C15 ZrCr2 was studied in HSE03, where its calculated bandgap energy equals 0.00 eV. hexagonal Ni3Sn (-2.4% [1-100] uniaxial strain) was studied in HSE06 hybrid DFT, where its calculated bandgap energy equals 0.00 eV. Experimentally, unstrained Ni3Sn (P63/mmc) has a band gap of 0 eV (metallic, no gap). Within HSE12, Mo1 Pt1 Ru1 Ta1 in Pmmm is found to have a calculated bandgap energy of 0.00 eV. K2NiF4-type Ba2ZrO4 was studied in B3LYP, where its calculated bandgap energy equals 4.99 eV.